Simulation summary

Compound; Space group; Case; Theory; Result; experiment
Cd5STe4; R3m; -; HSEsol; calculated smallest direct gap 0.984 eV; -
monoclinic Cu₂SiS₃(010); No. 9; 5.5 Å thin film; HSEsol; calculated smallest direct gap 1.018 eV; bulk Cu2SiS3 (Cc): band gap = 2.56 eV (powder)
Ti₃Pt₂NiSi₃(112̄0); No. 156; 8.1 Å thin film; HSE06; calculated smallest direct gap 0.408 eV; -
TiGeO4; I-4m2; -; PBEsol; calculated smallest direct gap 2.633 eV; -
In2SeS; Pmn21; -; HSE12; "calculated smallest direct gap 2.608 eV; harmonic mean of the directional hole effective masses 0.649 mₑ"; -
Sb₄S₃Se₃; No. 26; nanosheet, 2L; HSE06@PBE; calculated smallest direct gap 1.624 eV; Sb4S3Se3 (alloy, Pnma): band gap = 1.33 eV (nanostructure, optical absorption)
Zr₂SSe₃; No. 31; nanosheet, thickness 1 layer; rev-vdW-DF2; calculated smallest direct gap 0.614 eV; -
NaCd₂InS₄(100); No. 121; 15.1 Å thin film; LDA; calculated smallest direct gap 1.059 eV; -